formula; space group; theory; atomic volume [Å³ per atom]; experimental value
L12 LaPb3; Pm-3m; MACE-MPA-0 (machine-learned potential); 30.5; volume 29.52 Å³/atom (diffraction)
corundum V2O3; R-3c; DFT-PBEsol; 9.4; volume 9.88 Å³/atom (diffraction)
monoclinic B2PN; Cm; MACE-MPA-0 (machine-learned potential); 9.0; -
orthorhombic GaBNSb; Pmn21; DFT-r2SCAN; 14.8; -
cubic ZnCdNi4O8; F-43m; SevenNet-0 (machine-learned potential); 11.0; -
cubic Si7C; P-43m; DFT-PBE; 17.6; -
cubic Fe3Sn; Fm-3m; DFT-PBEsol; 12.9; Fe3Sn (P63/mmc): volume 13.98 Å³/atom (diffraction)
rhombohedral MgCd2Zn3O6; R3; SevenNet-0 (machine-learned potential); 13.8; -
tetragonal BaSrBi5Sb; P4/mmm; DFT-PBE; 33.3; -
Mn2NiSi; I-4m2; MACE-MPA-0 (machine-learned potential); 11.3; -
orthorhombic LiSr2Ge3; Pnnm; PET-OMat-S (machine-learned potential); 25.7; -
fcc cobalt metal; -; DFT-PBEsol; 10.4; volume 11.17 Å³/atom (diffraction)
monoclinic ordered Ta0.25Nb0.75P; C2; DFT-PBE; 16.0; -
orthorhombic Cs2SiAsP; Ima2; MACE-MPA-0 (machine-learned potential); 34.4; -
Sr2HfZrO6; I4/m; SevenNet-0 (machine-learned potential); 14.2; -
PdPt3; Pm-3m; EAM (force field); 14.9; -